- orthorhombic Sr2AlO3 (space group Immm): r²SCAN formation energy -2.80 eV per atom
- AgZnBSe3 (space group Cc): r2SCAN+rVV10 formation energy -0.34 eV per atom
- hexagonal InGa2AlO6 (space group P63/mcm): r²SCAN formation energy -2.15 eV per atom
- hexagonal AlTiNS2 (space group P-6m2): r2SCAN+rVV10 formation energy -1.24 eV per atom
- tetragonal HgBeO2 (space group P42/mmc): r2SCAN+rVV10 formation energy -1.46 eV per atom
- Cr3Zn3C (space group Fd-3m): r²SCAN formation energy 0.02 eV per atom
- orthorhombic Fe2W2O9 (space group Cmc21): HSE formation energy -1.94 eV per atom
- trigonal TiInC (space group P3m1): r²SCAN formation energy -0.18 eV per atom
- LaNdMn2As2Te2 (space group P21/m): r2SCAN+rVV10 formation energy -1.23 eV per atom
- tetragonal HfNb4C5 (space group I4/m): r²SCAN formation energy -0.73 eV per atom
- tetragonal Tc2ZnSi3 (space group P4mm): r²SCAN formation energy -0.46 eV per atom
- hexagonal Ti2S (space group P-62m): r²SCAN formation energy -1.05 eV per atom
- NiZn2Al (space group P4/mmm): r²SCAN formation energy -0.23 eV per atom
- Cs2Au2Bi (space group P-3m1): r2SCANh formation energy -0.45 eV per atom
- triclinic Cs10Rb2TiPb5Sn3S4 (space group P-1): r2SCAN+rVV10 formation energy -0.81 eV per atom
- Ca4MgCo (space group F-43m): GGA-PBEsol formation energy 0.09 eV per atom
- orthorhombic FeIn2GaO6 (space group Pmma): r2SCAN+U+rVV10 formation energy -1.94 eV per atom
- triclinic MgCuZn3 (space group P1): r²SCAN formation energy -0.13 eV per atom
- Mg3CrRu2 (space group I-4m2): r²SCAN formation energy 0.03 eV per atom
- cubic MnCoRhSi (space group F-43m): r²SCAN formation energy -0.60 eV per atom
- tetragonal Li4Ba4ScB30 (space group P4/m): r²SCAN formation energy -0.37 eV per atom
- orthorhombic RbCeHgO3 (space group Pmmn): r²SCAN formation energy -2.28 eV per atom
- orthorhombic K2CrMnH7 (space group Pca21): r²SCAN formation energy -0.18 eV per atom
- monoclinic PbMoO4 (space group P2/c): r²SCAN formation energy -1.91 eV per atom; vs measured: PbMoO4 (I41/a): formation enthalpy = -1060 kJ/mol (solution calorimetry)